Computed values

Formula  Case  Method  Result  experiment
ZrTe₂I₂  2D sheet, in the ThTe₂I₂ lattice  GGA-PBEsol  softest optical mode frequency at q = 0 (negative if unstable) 32.27 cm-1  -
tetragonal lead titanium oxide  biaxially strained by +1% in the (001) plane  GGA-PBEsol  softest optical mode frequency at q = 0 (negative if unstable) 73.65 cm-1; average high-frequency dielectric constant 7.385; mean long-wavelength refractive index 2.717  unstrained PbTiO3 (P4mm): electronic permittivity = 6.25, refractive index = 2.668 (ceramic, at 633 nm, 300 K, ellipsometry)